Simulation summary

- GeSi₂ (I-4m2, #119), (100) face, 3.9 Å film, hydrogen-capped: DFT (PBE) ionisation energy 5.06 eV
- TiSiO₄ (Cmmm, #65), (010) face, 15.6 Å film: PBE+U ionisation energy 7.34 eV
- β-LiAsSe₂, (010) face, 5.4 Å film: PW91 ionisation energy 5.27 eV
- zirconium titanium oxide ZrTiO₄ (P2₁, #4), (001) face, 10.3 Å film: DFT (PBEsol) ionisation energy 4.35 eV
- ScBiSb2Te6, sheet: HSE06 hybrid DFT (remark: doubtful) ionisation energy 5.74 eV
- hafnium titanium sulfide HfTiS₄ (P2/m, #10), two-dimensional crystal, 2 layers: PBE+D3(BJ) ionisation energy 6.00 eV
- zinc-blende CdSe (F-43m), (110) surface, 6.6 Å film: MS2 ionisation energy 5.77 eV; vs expt.: CdSe (phase not stated): ionisation energy 6.62 eV (single crystal, (110) face, 1x1 surface)
- cadmium mercury zinc telluride CdHgZnTe₃ (Imm2, #44), (010) face, 11.4 Å film: DFT (PBE) ionisation energy 5.07 eV
- zincblende ZnTe, (110) face, 8.6 Å film: HSE06 hybrid DFT ionisation energy 5.69 eV; vs expt.: ionisation energy 5.76 eV ((110) face)
- Ga₃P₂As (Imm2, #44), (010) face, 17.5 Å film: PBE+SOC ionisation energy 5.09 eV
- Zn₅S₄Te (I-4m2, #119), (100) face, 3.9 Å film: r²SCAN+D3(BJ) ionisation energy 5.14 eV
- LiH (Fm-3m), (110) surface, 5.7 Å film: HSE06 hybrid DFT ionisation energy 5.16 eV
- ZnMgSSe (R3m, #160), (11-20) face, 6.0 Å film: PBE+D3(BJ) ionisation energy 5.89 eV
- Ge₂Si₃ (C2/m, #12), (001) face, 16.1 Å film, hydrogen-capped: DFT-LDA ionisation energy 4.76 eV
- wurtzite AlAs (P6₃mc, #186), (11-20) face, 4.0 Å film: PBE0@PBE ionisation energy 6.52 eV; vs expt.: AlAs (F-43m): ionisation energy 6 eV
- tungsten molybdenum sulfide W₂MoS₆ (Cm, #8), two-dimensional crystal, 3 layers: DFT-LDA (remark: doubtful) ionisation energy 5.46 eV
- CGeSi4 (Imm2), (010) surface, 3.6 Å film: DFT (PBEsol) ionisation energy 4.46 eV
- GeS, two-dimensional crystal: DFT (PBEsol) ionisation energy 5.05 eV
- PbCl2-type ThS2 (Pnma), (001) surface, 12.8 Å film: DFT (PBEsol) ionisation energy 5.16 eV
- TiGeO₄ (Cmmm, #65), (010) face, 9.6 Å film: r2SCAN meta-GGA ionisation energy 7.77 eV
- In5As2Sb3 (R3m), (11-20) surface, 6.7 Å film: r2SCAN meta-GGA ionisation energy 4.94 eV
- indium arsenide InAs, (110)-oriented film, about 9 Å thick, with P for the outermost As: DFT (PBE) ionisation energy 5.10 eV
- Sb2SSeI2 (Pmc21), sheet, 2 layers: PBE+D3(BJ) ionisation energy 6.02 eV
- chalcopyrite SnBeAs₂, (110) face, 7.9 Å film: r²SCAN+rVV10 ionisation energy 5.21 eV